DFT results

Compound & Space group & Case & experiment & Theory & Remark & Result \\
\hline
AgCd & P4/mmm & - & - & PET-OMat-S (machine-learned potential) & doubtful: it relaxed to a cell whose proportions differ from the given one's by over 8% & Hill-averaged shear modulus G$_H$ 20.45 GPa; E$_{VRH}$ 55.71 GPa; stiffness matrix element C11 98.69 GPa; stiffness matrix element C12 48.73 GPa; stiffness matrix element C13 59.43 GPa; stiffness matrix element C33 76.75 GPa \\
tetragonal zinc(II) oxide (ZnO) & P4$_2$/mnm & - & - & SevenNet-l3i5 (machine-learned potential) & - & total energy per atom referenced to the zinc-blende (B3) structure 19.50 meV/atom \\
tetragonal tin(IV) sulfide (SnS$_2$) & I$\bar{4}$2d & +2.4% biaxial strain in the (001) plane, other dimensions held & unstrained SnS2 (CdI2 type, P-3m1): smallest direct gap 2.88 eV (single crystal, forbidden direct transitions, optical absorption) & HSE06@PBE & - & calculated smallest valence-to-conduction band gap at the same k-point 2.876 eV \\
Ruddlesden-Popper Sr2TiO4 & I4/mmm & at 4 GPa & Sr2TiO4 (I4/mmm) at ambient pressure: volume 13.58 Å³/atom (diffraction) & GGA-PBE & - & V/N 13.5 Å3/atom \\